First-principles data

PET-MAD-S 1.6 (machine-learned potential) gives Ti$_{3}$WPd$_{2}$ in Cmmm (pressurized to 3 GPa) a cell volume per atom of 15.4 A^3/atom. HISS gives YNbGe in P4/nmm a cell volume per atom of 21.0 A^3/atom. PET-OMat-S (machine-learned potential) gives SrNi$_{2}$Ge$_{2}$ in I4/mmm a cell volume per atom of 18.1 A^3/atom. DFT-r2SCAN gives CaLaTi$_{2}$O$_{6}$ in R32 a cell volume per atom of 11.8 A^3/atom. DFT-PBEsol gives LaYTl$_{2}$S$_{4}$ in P2/m (+0.8% biaxial strain parallel to (001)) a cell volume per atom of 26.8 A^3/atom. DFT (LDA) gives CsRbCaCl$_{4}$ in I4mm (+2.4% biaxial strain parallel to (001)) a cell volume per atom of 32.3 A^3/atom. DFT-PBEsol predicts that Ta$_{2}$Sb$_{3}$As in P1 has a cell volume per atom of 20.9 A^3/atom. PET-OMAD-S (machine-learned potential) predicts that NaCaCdAs in F$\bar{4}$3m has a cell volume per atom of 23.6 A^3/atom. BEEF-vdW predicts that Ti$_{2}$MoAu in Fm$\bar{3}$m has a cell volume per atom of 16.4 A^3/atom. DFT-r2SCAN predicts that Ti$_{4}$PtLi in P4/mmm (-2.4% biaxial strain parallel to (110)) has a cell volume per atom of 16.2 A^3/atom. r²SCAN-L gives SnSi$_{2}$Ge$_{3}$ in I$\bar{4}$m2 (+2% [001] uniaxial strain) a cell volume per atom of 24.0 A^3/atom. vdW-DF predicts that HfWMo₂Te₈ (hafnium tungsten molybdenum telluride) in C2 has a cell volume per atom of 30.0 A^3/atom. PET-MAD-S 1.6 (machine-learned potential) gives Hf$_{6}$PtAl$_{2}$ in P$\bar{6}$2m a cell volume per atom of 20.1 A^3/atom. DFT-r2SCAN predicts that Y$_{6}$N$_{3}$S$_{2}$O in C2/m has a cell volume per atom of 16.6 A^3/atom. DFT-HSE06 gives KLi2P in Fm-3m a cell volume per atom of 18.2 A^3/atom. rVV10 predicts that CdHg$_{3}$O$_{4}$ in Pm (-2% biaxial strain parallel to (010)) has a cell volume per atom of 16.0 A^3/atom. DFT-r2SCAN gives BaSrLa2Ag8 in Immm a cell volume per atom of 26.7 A^3/atom. DFT-PBEsol gives Cd$_{5}$OSe$_{4}$ in I$\bar{4}$m2 a cell volume per atom of 25.0 A^3/atom. HISS gives AlB5P5As in Pm a cell volume per atom of 13.1 A^3/atom. When Rh (Fm-3m) at ambient pressure is measured, the volume is 13.75 Å³/atom (diffraction). DFT-r2SCAN gives hcp Rh (pressurized to 4 GPa) a cell volume per atom of 13.6 A^3/atom. DFT-r2SCAN gives NaCl$_{2}$F in P4/mmm a cell volume per atom of 20.3 A^3/atom. DFT-r2SCAN predicts that Al₄GaInP₆ in P3m1 (ε_biax = -1% in the (0001) plane) has a cell volume per atom of 21.0 A^3/atom. DFT-PBEsol gives Au2CdSiTe4 in I-42m a cell volume per atom of 30.2 A^3/atom. SCAN+rVV10 gives Ta$_{2}$Ru$_{3}$ in Fmmm a cell volume per atom of 15.4 A^3/atom.